DFT results

crystal, symmetry, system, measured, theory, remark, result
triclinic Mg4Ge2SnSiN8, P1, "+0.75% shear, axes [001] and [100]", -, PET-MAD-S 1.6 (machine-learned potential), -, energy relative to the unstrained cell 0.188 meV/atom; shear stress 0.678 GPa
H2TaNbO6, C2/c, -, -, DFT (PBE), -, mean distance from the H site to its 4 nearest neighbours 2.082 Å
zinc-blende cadmium(II) telluride, -, uniaxial strain ∥ [111]: +1%, unstrained CdTe (F-43m): volume = 34.01 Å³/atom (diffraction), bond-order (force field), -, volume 34.2 Å³ per atom
Al2NP, P3m1, -, -, PET-OMat-S (machine-learned potential), -, lowest optical phonon at the zone centre (negative if imaginary) 149.2 cm⁻¹
monoclinic Ga2AlAs2Sb, Cm, -, -, DFT (PBE), -, hole mass (harmonic mean over directions) 0.068 m_e
rhombohedral cadmium metastannate, R32, "(11-20)-plane biaxial strain: +3%, cell clamped out of plane", -, DFT (PBE), -, mean distance to the nearest neighbour 2.156 Å; shortest distance from Cd to its first shell of neighbours 2.246 Å; longest distance from Cd to its first shell of neighbours 2.262 Å
CaIn2Si2, P4mm, -, -, PET-MAD-S 1.6 (machine-learned potential), -, volume 28.2 Å³ per atom
thortveitite-type cadmium diarsenate, C2/m, -0.75% biaxial strain parallel to (001), -, DFT-LDA, -, electron effective mass 0.28 electron masses
zinc-blende gallium mononitride, F-43m, -, "band gap = 3.3 eV (zincblende, low temperature)", HSE06 hybrid DFT, -, calculated smallest direct gap 2.587 eV
cubic tripotassium arsenide, Fm-3m, -, K3As (P63/mmc): volume = 36.99 Å³/atom (diffraction), DFT-LDA, -, volume 30.0 Å³ per atom
rhombohedral YAlN2, R-3m, -, -, DFT-LDA, -, formation energy -1.68 eV per atom
hexagonal Eu2AgCuSb2, P-6m2, -, -, MACE-MPA-0 (machine-learned potential), -, formation energy -0.72 eV per atom
MgCuAl4O8, F-43m, -, -, DFT (PBE), -, volume 9.7 Å³ per atom
Cr3Fe3Sn2, P-6m2, +1% uniaxial strain along [0001], -, DFT (PBE), -, magnetic moment 0.90 μB per atom
Ta2VMoC2, P3m1, -, -, PET-OMAD-S (machine-learned potential), -, shear modulus (Hill average) 101.8 GPa; Young's modulus (Hill average) 267.2 GPa; elastic constant C11 444.3 GPa; elastic constant C12 125.6 GPa; elastic constant C13 147.8 GPa; elastic constant C33 413.1 GPa
tetragonal lutetium orthoniobate, P-4m2, -, -, DFT (PBEsol), -, volume 10.8 Å³ per atom
Mg4V6WO16, I-43m, -, -, PBE+U, -, lattice constant a 9.408 Å
rhombohedral RuCo2Ni2Si10, R-3m, +2% biaxial strain parallel to (0001), -, DFT (PBE), -, density of states within about 0.4 eV of the Fermi level 0.298 states/eV per atom
CdZnAsCl, P3m1, -, -, PBE+D3(BJ), -, density 4.654 g/cm³; mean distance to the nearest neighbour 2.516 Å; lattice constant a 4.154 Å; lattice constant c 6.882 Å; mean distance from the Zn site to its 3 nearest neighbours 2.402 Å
Zn8S5Se3, P3m1, -, -, DFT (PBEsol), -, hole mass (harmonic mean over directions) 0.391 m_e
monoclinic Ti4CoNi3Si4, Pm, -, -, MACE-MPA-0 (machine-learned potential), -, shear modulus (Hill average) 84.32 GPa; Young's modulus (Hill average) 216.7 GPa; Poisson's ratio (Hill average) 0.285; longitudinal speed of sound in a polycrystal 7.049 km/s; transverse speed of sound in a polycrystal 3.867 km/s; elastic Debye temperature 542.8 K
cubic Au8S, F-43m, pressure: 4 GPa, -, r2SCAN meta-GGA, -, density of states within about 0.2 eV of the Fermi level 0.111 states/eV per atom
monoclinic ScInAl2N4, P2/m, -, -, HSE03, -, calculated band gap 2.87 eV
monoclinic Hf2Zr2Si3Ge, Pm, -1.2% biaxial strain parallel to (001), -, DFT (PBEsol), -, "density of states within about 0.2 eV of the Fermi level 0.265 states/eV per atom; energy relative to the unstrained cell 4.238 meV/atom; mean in-plane stress, positive in tension -3.309 GPa"
tetragonal Sr3Ti2HfO9, P4/mmm, +1.5% biaxial strain parallel to (001), -, PET-OMat-S (machine-learned potential), -, volume 13.2 Å³ per atom
trigonal SrBa2F6, P-3m1, -, -, revPBE+D3(BJ), -, electron effective mass 0.51 electron masses
trigonal BaAg2O2, P-3m1, -, -, SevenNet-l3i5 (machine-learned potential), -, bulk modulus 73 GPa
trigonal NaGaOS, P3m1, -, -, SevenNet-l3i5 (machine-learned potential), -, formation energy -0.92 eV per atom
rhombohedral Na2BiPO6, R-3, -, -, DFT (PBEsol), -, volume 10.7 Å³ per atom
Li2SrMgP2O8, P-3, -, -, DFT (PBE), without LO-TO splitting, highest zone-center phonon 1051 cm⁻¹
rhombohedral Cd3ZnS3Se, R3m, "(10-10)-plane biaxial strain: +2.4%, cell clamped out of plane", -, DFT (PBEsol), without LO-TO splitting, highest zone-center phonon 268 cm⁻¹
HfZrO4, Pmmn, +0.8% biaxial strain in the (001) plane, -, PET-OMat-S (machine-learned potential), -, volume 11.5 Å³ per atom